Computed values

CaGa (Cmcm) | GGA-PBEsol | atomic volume 24.8 A^3/atom
monteponite (cadmium(II) oxide) | r²SCAN | atomic volume 13.2 A^3/atom; vs measured: volume = 12.95 Å³/atom (diffraction)